GeN<sub>8</sub>Si<sub>2</sub>Sn<sub>3</sub> (Pm) was studied in r²SCAN (remark: doubtful), where its hole mass (harmonic mean over directions) equals 1.632 m_e.
gamma-O<sub>3</sub>W was studied in GGA-PBEsol, where its volume equals 13.7 Å³ per atom. In the lab, it shows a volume of 13.24 Å³/atom (diffraction).